According to PBEsol, orthorhombic InGaSb$_{2}$ (space group Pmm2, No. 25) has a V/N of 24.9 Å3/atom.

According to HSE06, cubic Sr$_{3}$SiO$_{5}$ (space group P-43m, No. 215) has a V/N of 15.8 Å3/atom. Measurements on Sr3SiO5 (P4/ncc) find a volume of 14.44 Å³/atom (diffraction).

At the PET-OMAD-S (machine-learned potential) level, rhombohedral MgY$_{4}$Zn$_{2}$Al (space group R-3m, No. 166) shows a V/N of 23.2 Å3/atom.

At the r2SCAN level, CsCl2 (space group I4/mmm) shows a V/N of 39.4 Å3/atom.

At the r2SCAN level, monoclinic Pb$_{3}$ZnTe$_{4}$ (space group C2/m, No. 12) shows a V/N of 31.9 Å3/atom.

At the PBEsol level, orthorhombic Tl$_{4}$Au$_{4}$Se$_{2}$TeS (space group Imm2, No. 44) shows a V/N of 28.0 Å3/atom.

According to PBEsol, zinc-blende SnSi has a V/N of 27.0 Å3/atom.

According to SevenNet-l3i5 (machine-learned potential), monoclinic BaBiO$_{3}$ (space group C2/m, No. 12) (biaxially strained by +1% in the (001) plane) has a V/N of 17.4 Å3/atom. As measured, unstrained BaBiO3 (C2/m) has a volume of 16.51 Å³/atom (diffraction).

At the HSE06 level, Pd3Si2 (space group R-3m) (-1.2% biaxial strain in the (0001) plane) shows a V/N of 14.1 Å3/atom.

At the PET-OMAD-S (machine-learned potential) level, monoclinic AgTaO$_{3}$ (space group C2/m, No. 12) (biaxially strained by -1.6% in the (010) plane) shows a V/N of 14.1 Å3/atom. When unstrained AgTaO3 (R3c) is measured, the volume is 12.10 Å³/atom (diffraction).

At the EAM (force field) level, beta1-Cu3Al (space group Fm-3m) shows a V/N of 11.3 Å3/atom.

According to r²SCAN+SOC, monoclinic Ta$_{2}$VN$_{3}$ (space group Cm, No. 8) has a V/N of 10.1 Å3/atom.

At the r2SCAN level, Mg2CdZnTe4 (space group P-4m2) shows a V/N of 32.8 Å3/atom.

According to r²SCAN+D4, cubic GaSb (biaxially strained by -2% in the (001) plane) has a V/N of 27.8 Å3/atom.

At the HISS level, rhombohedral Pt$_{3}$Ag$_{5}$ (space group R-3m, No. 166) shows a V/N of 16.4 Å3/atom.

At the r2SCAN level, trigonal GaAl$_{3}$SbAs$_{3}$ (space group P3m1, No. 156) shows a V/N of 24.4 Å3/atom.